crystal; space group; case; method; remark; average volume per atom [A^3/atom]; lab value
IrCu6; Fmmm; -; r2SCAN; -; 12; -
CdZn4Se5; I4/mmm; -; PBEsol; -; 19; -
orthorhombic Cu6NiCo; Cmmm; -; PBEsol; -; 11; -
orthorhombic Ag6Ti2HfMg3; Cmmm; uniaxial strain ∥ [100]: -1%; MACE-MPA-0 (machine-learned potential); doubtful: it relaxed to a cell whose proportions differ from the given one's by over 8%; 18; -
hexagonal ordered Ge1.5Si1.5N4; P-6; -; r2SCAN; -; 11; -
monoclinic SnSeO5; C2/c; external pressure of 6 GPa; LAK; -; 13; -
orthorhombic RuUB4; Cmmm; -; PBEsol; -; 10; -
monoclinic NbTaO5; Pm; -; r2SCAN; -; 14; -
cubic SnCoIrCu; F-43m; -; SOGGA; -; 14; -
monoclinic C12H8AuN5O3; C2; -0.75% isotropic strain within the (001) plane; rVV10; -; 11; -
ZrPt5Co2; I4/mmm; no spin; r2SCAN; -; 15; -
cubic Pb6Ir7Y4; Im-3m; uniaxial strain ∥ [001]: +0.5%; HSE06; -; 20; -
tetragonal SnMnTl2Te4; I-42m; +1% isotropic strain within the (001) plane; PBEsol; -; 31; unstrained SnMnTl2Te4 (I-42m): volume 31.72 Å³/atom (175 K, diffraction)
tetragonal Ga3Zn4CuY2; P-4m2; -; SevenNet-0 (machine-learned potential); -; 18; -
AuNiAl2; P3m1; -; PBEsol; -; 15; -
trigonal BiSn4In4Sb3; P3m1; -; PET-MAD-S 1.6 (machine-learned potential); -; 30; -
monoclinic InCuMgTe3; Cm; -; PET-OMat-S+D3(BJ) (machine-learned potential); -; 31; -
C5H5FBrN; P21/m; -; r2SCAN+D4; -; 12; -
rhombohedral ZnSiO3; R3c; -; r2SCAN; -; 8; ZnSiO3 (C2/c): volume 11.05 Å³/atom (diffraction)
monoclinic Au2Ca4Se; P2_1/m; -; MACE-MPA-0 (machine-learned potential); -; 30; -
tetragonal LuMg4La3; P4/mmm; +1.5% isotropic strain within the (001) plane; HSE06; -; 31; -
parkerite-type Bi2Pd3Se2; -; uniaxial strain ∥ [001]: -1.5%; r2SCAN; -; 22; -
rhombohedral CoMoW2; R-3m; -; EAM (force field); -; 16; -
In4AlN4As; I-4m2; -; r2SCAN; -; 16; -
trigonal CuAl2Ti3; P-3m1; -; PBEsol; -; 15; -
trigonal Ca6SO2Br6; P-31m; -; SevenNet-l3i5+D3(BJ) (machine-learned potential); -; 25; -
Sc4S2SeTe3; Imm2; -; BEEF-vdW; -; 25; -
hexagonal VTiGe; P-62m; -; PBEsol; -; 15; -
double perovskite TaLa2NaO6; -; -; PET-OMat-S (machine-learned potential); -; 14; -
orthorhombic ordered Fe2Si1.5Ge1.5; C222; uniaxial strain ∥ [001]: -1.5%; r2SCAN; -; 12; -
Co2PdSe4; P-1; C2/m order; PBEsol; -; 17; -
monoclinic TlNiSe; C2/m; -; PET-OMat-S (machine-learned potential); -; 23; -